DFT results

We ran TASK on neutral antisite molybdenum on the chlorine sublattice (site 3 of 3) in MoS2Cl3 in #14 (24 atoms per supercell) and found that its computed largest spacing between adjacent energy levels near the Fermi level is 0.264 eV and its computed E_LUMO − E_HOMO is 0.000 eV. We ran M05-2X on Cd2Zn5S5Te2 in #160 and found that its computed largest spacing between adjacent energy levels near the Fermi level is 3.367 eV and its computed E_LUMO − E_HOMO is 3.367 eV. When TlPb5Sn2S4Se4 in #2 (distant pair) is calculated with HSE06 hybrid DFT, the computed largest spacing between adjacent energy levels near the Fermi level is 0.367 eV and the computed E_LUMO − E_HOMO is 0.000 eV. When a neutral zinc vacancy defect (site 3 of 4) in Mg4Zn4S7Se in #156 (48 atoms per supercell) is calculated with BEEF-vdW, the computed largest spacing between adjacent energy levels near the Fermi level is 2.044 eV and the computed E_LUMO − E_HOMO is 0.000 eV. We ran DFT (PBEsol) on Hg substituting for Ag (site 1 of 2) in Fr2Ag2HfSe4 in C2 (1 in 8) (remark: doubtful: the moment doesn't fit the electron count, so bands are partly filled on this k-mesh) and found that its computed largest spacing between adjacent energy levels near the Fermi level is 1.105 eV and its computed E_LUMO − E_HOMO is 0.000 eV. When substitutional tungsten on the molybdenum site (site 1 of 2) in calcium molybdate in #12 (with 25% tungsten) is calculated with CAM-B3LYP+SOC, the computed largest spacing between adjacent energy levels near the Fermi level is 8.930 eV and the computed E_LUMO − E_HOMO is 8.930 eV. In experiments on undoped CaMoO4 (I41/a), the band gap is 3.87 eV (powder, optical band gap). We ran HISS on EuMg2H6 in #123 and found that its computed largest spacing between adjacent energy levels near the Fermi level is 2.155 eV, its computed E_LUMO − E_HOMO is 2.155 eV and its largest single-site spin moment (m_max) is 6.852 μ_B. When LiScPdSn in F-43m is calculated with mBJ, the computed largest spacing between adjacent energy levels near the Fermi level is 0.419 eV and the computed E_LUMO − E_HOMO is 0.419 eV. We ran DFT-LDA on substitutional tin on the gallium site in CsGaS3 in #14 (1 of 8 replaced) and found that its computed largest spacing between adjacent energy levels near the Fermi level is 1.099 eV and its computed E_LUMO − E_HOMO is 0.203 eV. In the lab, undoped CsGaS3 (P21/c) shows a band gap of 2.78 eV (powder, optical absorption edge). When Bi substituting for Sn in Na2CoSnO4 in P2/m (1 in 4) is calculated with HSE03, the computed largest spacing between adjacent energy levels near the Fermi level is 1.820 eV, the computed E_LUMO − E_HOMO is 0.894 eV, the total magnetic moment per cell is 13 μ_B and the largest single-site spin moment (m_max) is 2.718 μ_B. We ran vdW-DF-cx on substitutional indium on the mercury site (site 3 of 3) in Cd4Hg3ZnS8 in #6 (with 8.33% indium) and found that its computed largest spacing between adjacent energy levels near the Fermi level is 0.559 eV and its computed E_LUMO − E_HOMO is 0.000 eV. When a neutral sulfur vacancy defect (site 3 of 3) in MgZn3S3Te in #6 (32 atoms per supercell) is calculated with DFT-LDA, the computed largest spacing between adjacent energy levels near the Fermi level is 1.045 eV and the computed E_LUMO − E_HOMO is 1.045 eV.